Computed values

Ti₃MoSi₂ (Fmm2), +2% uniaxial strain along [010] by HSE06 hybrid DFT -> atomic volume 15.0 Å³/atom
defect zinc-blende Si₃P₄ by MACE-MPA-0 (machine-learned potential) -> atomic volume 18.9 Å³/atom
stannite CZTS, +2.25% uniaxial strain along [100] by r2SCANh -> atomic volume 19.9 Å³/atom; vs experiment: unstrained Cu2ZnSnS4 (I-4): volume 20.02 Å³/atom (293 K, diffraction)
Lu₃RhNi₂ (P4/mmm) by r2SCAN meta-GGA -> atomic volume 17.9 Å³/atom
Hf₂SnPtSe₈ (P2/m), +2.4% uniaxial strain along [100] by r2SCAN+D3(BJ) -> atomic volume 25.0 Å³/atom
Ba₂MgIn₃ (Cm), at 0.5 GPa by HSE12s+SOC -> atomic volume 32.7 Å³/atom
SnCd4Se5 (I-4) by PET-OMAD-S (machine-learned potential) -> atomic volume 29.8 Å³/atom
YLu3Sb2Se2 (Cm) by r2SCAN+SOC -> atomic volume 25.4 Å³/atom
HfNbRuN₃ (P312) by optB86b-vdW -> atomic volume 10.9 Å³/atom
calcium selenate (CaSeO₄) (I-4) by HSE06 hybrid DFT -> atomic volume 26.6 Å³/atom
Ag2In (Cm) by HSEsol -> atomic volume 18.5 Å³/atom
CaRu₂Ge₂ (I4/mmm) by HSE06 hybrid DFT -> atomic volume 18.0 Å³/atom
InAl₅PAs₅ (Pmm2), at 4 GPa by GFN1-xTB (tight binding) -> atomic volume 21.1 Å³/atom
ScNiAs (F-43m), -0.5% biaxial strain in the (001) plane by AM05 -> atomic volume 15.9 Å³/atom
InGa₃Te₃S (P3m1), +1% biaxial strain in the (0001) plane by rVV10 -> atomic volume 31.1 Å³/atom
Ta₂VC₂Si (I4mm) by MS0 -> atomic volume 12.9 Å³/atom
BaRuCdH₆ (Cm) by PET-OMAD-S+D3(BJ) (machine-learned potential) -> atomic volume 11.2 Å³/atom
ordered Ge₀.₅Si₂.₅C (Pmm2) by GFN1-xTB (tight binding) -> atomic volume 16.1 Å³/atom
YAuSn (P63mc) by r2SCAN meta-GGA -> atomic volume 23.5 Å³/atom; vs experiment: volume 22.87 Å³/atom (diffraction)
CoPdPt₂N (P4/mmm) by DFT (PBEsol) -> atomic volume 12.7 Å³/atom
CsRb₂CeCl₆ (R3) by PBE0 -> atomic volume 40.5 Å³/atom
NaBaAgHfSe₄ (I-4) by r2SCAN+rVV10 -> atomic volume 28.6 Å³/atom
TiS2 (P21/c) by PET-OMAD-S (machine-learned potential) -> atomic volume 17.2 Å³/atom; vs experiment: TiS2 (C2/m): volume 39.12 Å³/atom (diffraction)
Zr₂InC (R3m) by r2SCAN+SOC -> atomic volume 18.4 Å³/atom
Cd3ZnTe4 (Amm2), -1.5% uniaxial strain along [100] by HSE06 hybrid DFT -> atomic volume 33.5 Å³/atom
Ti₄WCo₃ (P4/mmm) by rVV10 -> atomic volume 14.1 Å³/atom
K₂AcYSe₄ (P2/m) by MACE-MPA-0 (machine-learned potential) -> atomic volume 32.6 Å³/atom
Ga₂Al₂B₂Sb₅P (C2) by DFT-LDA -> atomic volume 22.8 Å³/atom
ordered Ba₀.₁₂₅Sr₀.₈₇₅Sn₂ (Pm) by DFT (PBEsol) -> atomic volume 31.0 Å³/atom
Ca₃Cd₂ (Immm) by PET-OMAD-S (machine-learned potential) -> atomic volume 30.4 Å³/atom
MgHgPb₂P₄ (I-4) by PET-OMAD-S (machine-learned potential) -> atomic volume 26.3 Å³/atom
FrBrCl (C2/m), at 1 GPa by r2SCAN meta-GGA -> atomic volume 40.4 Å³/atom